Computed values

1. trigonal Bi$_{4}$SiTe$_{7}$ (P-3m1), 8 GPa: r²SCAN+rVV10 (remark: doubtful: the gap is so narrow that the bands may be crossed or inverted) calculated minimum direct band gap 0.074 eV
2. tetragonal AsBaCdF (P4/nmm), in the BaCdSbF lattice: HSE06@PBE calculated energy band gap 1.40 eV
3. tetragonal BiGaHf$_{2}$Pt$_{2}$ (P-4m2): vdW-DF3-opt1 enthalpy of formation -0.78 eV per atom
4. tetragonal CO$_{2}$ (P4$_{2}$/mnm), 1 GPa: TASK calculated energy band gap 9.14 eV
5. tetragonal As$_{3}$GeZr$_{2}$ (P-4m2): r²SCAN+rVV10 density of electronic states g(E) within roughly 0.2 eV on either side of the Fermi level 0.304 states/eV per atom
6. tetragonal Mo2B (I4/mcm), -0.5% biaxial strain in the (001) plane: r2SCAN density of electronic states g(E) within roughly 0.2 eV on either side of the Fermi level 0.638 states/eV per atom, strain-induced change in total energy 1.052 meV/atom, ⟨σ$_{∥}$⟩ (tension positive) -2.649 GPa
7. rhombohedral MgPb$_{3}$Se$_{4}$ (R-3m): PBEsol enthalpy of formation -0.69 eV per atom
8. monoclinic Pt$_{2}$S$_{6}$Zr (C2/m), -1.5% uniaxial deformation along [010], cell otherwise fixed: HSE06+D3 calculated minimum direct band gap 1.920 eV, strain-induced change in total energy 2.776 meV/atom, uniaxial stress (tension positive) -2.828 GPa
9. Zr2Co3Ni (R-3m), +0.75% biaxial strain in the (10-10) plane: EAM (force field) strain-induced change in total energy 1.226 meV/atom, ⟨σ$_{∥}$⟩ (tension positive) 1.889 GPa
10. tetragonal HgPb$_{4}$Se$_{4}$Te (I4mm): PBEsol density of electronic states g(E) within roughly 0.2 eV on either side of the Fermi level 0.097 states/eV per atom
11. NbNiCo2 (P4/mmm): AM05 (remark: doubtful: it includes the strain energy of another functional's geometry) enthalpy of formation -0.22 eV per atom
12. monoclinic Se$_{4}$Te$_{3}$ (C2/m), 1.5 GPa: PBEsol+D3 density of electronic states g(E) within roughly 0.2 eV on either side of the Fermi level 0.152 states/eV per atom
13. Y2AuCu (Pmc21): r2SCAN enthalpy of formation -0.62 eV per atom
14. tetragonal BaCa$_{2}$NP (P4/mmm), in the SrCa$_{2}$NP lattice: r2SCAN avg. NN distance r$_{NN}$ 2.595 Å, mean distance between the barium site and the 2 closest atoms 2.519 Å
15. tetragonal CrNi$_{8}$ (I4/mmm): PBEsol magnetic moment 0.12 μ_B/atom [experiment: CrNi8 (alloy, Fm-3m): saturation moment per atom 0.0415 μB (5 K, SQUID magnetometry)]
16. CV2 (P-3m1), +1.2% uniaxial strain along [0001]: r2SCAN lattice parameter a 2.871 Å, c lattice constant 4.556 Å, D$_{calc}$ 5.815 g/cm³, avg. NN distance r$_{NN}$ 2.020 Å, smallest first-neighbour distance of carbon 2.020 Å, longest C–neighbour distance in the first coordination sphere 2.020 Å [experiment: unstrained CV2 (Mo2C type, P-3m1): density 5.75 g/cm³ (x-ray); unstrained CV2 (Mo2C type, pseudohexagonal, P-3m1): a = 2.906, c = 4.597 Å]
17. tetragonal Al$_{2}$Cd$_{5}$ (I4/mmm), 2.5 GPa: LDA calculated energy band gap 0.00 eV
18. monoclinic CdHgMg$_{3}$SeTe$_{4}$ (Cm): LDA (remark: doubtful: it includes the strain energy of another functional's geometry) enthalpy of formation -0.64 eV per atom
19. orthorhombic Co$_{2}$CuSn$_{2}$ (Pmma), (100)-plane biaxial strain: +1.6%: optB88-vdW calculated energy band gap 0.00 eV
20. Cs2NaScCl6 double perovskite (Fm-3m): HSE06 (remark: doubtful) electron band mass 2.60 m_0
21. monoclinic N$_{3}$W$_{2}$Zr$_{2}$ (C2/m), +0.8% strain applied along the [100] axis: HSE06 calculated energy band gap 0.00 eV
22. trigonal NbS$_{2}$Se$_{6}$Sn$_{3}$ (P3m1): HSE06 density of electronic states g(E) within roughly 0.4 eV on either side of the Fermi level 0.148 states/eV per atom
23. elpasolite Rb$_{2}$KYF$_{6}$ (Fm-3m): B3LYP optical absorption threshold at 10 per micron 9.529 eV, spectral reflectance at 589 nm 2.766 %, optical constant n at 589 nm 1.399, Im(ñ) at 589 nm 0.000, optical constant n at 193 nm 1.469, Im(ñ) at 193 nm 0.000
24. LiAgGa2Sn2Se8 (Imm2): PET-OMAD-S (machine-learned potential) volume 23.5 Å³ per atom
25. MgSSeSn, 2D form, biaxial in-plane strain ε = +0.75%: WC directional harmonic mean hole mass ⟨1/m$_{h}$*⟩⁻¹ 1.404 m_0, strain-induced change in total energy 1.204 meV/atom, mean in-plane 2D stress (positive = tensile) 0.673 N/m
26. cubic H$_{6}$Rb$_{2}$Si (Fm-3m), -3% biaxial strain parallel to (111), zero out-of-plane strain: r2SCAN (remark: doubtful: two programs disagree under PBEsol) directional harmonic mean hole mass ⟨1/m$_{h}$*⟩⁻¹ 1.359 m_0
27. orthorhombic Co$_{4}$Ge$_{2}$Hf$_{2}$Si$_{2}$Zr (Immm): HSE06 calculated energy band gap 0.00 eV
28. monoclinic Al$_{2}$Au$_{5}$ (C2/c), in the Cd$_{5}$Al$_{2}$ lattice: r2SCAN spectral reflectance at 589 nm 74.70 %, optical constant n at 589 nm 1.456, Im(ñ) at 589 nm 4.122, optical constant n at 193 nm 1.205, Im(ñ) at 193 nm 1.506
29. tetragonal Cu$_{4}$Se$_{5}$Te (I4/m): rev-vdW-DF2 (remark: doubtful: it includes the strain energy of another functional's geometry) enthalpy of formation 0.00 eV per atom
30. Mn2Ge (P63/mmc), -1% uniaxial strain along [0001]: PBEsol volume 12.1 Å³ per atom
31. tetragonal BiGd$_{4}$S$_{4}$Sb (P4/mmm): PBEsol volume 26.4 Å³ per atom
32. monoclinic AgCNO (Cm): r²SCAN+rVV10 lattice parameter a 6.277 Å, unit-cell parameter b 12.56 Å, c lattice constant 5.552 Å, D$_{calc}$ 4.553 g/cm³, avg. NN distance r$_{NN}$ 1.443 Å, β (conventional cell) 92.25 deg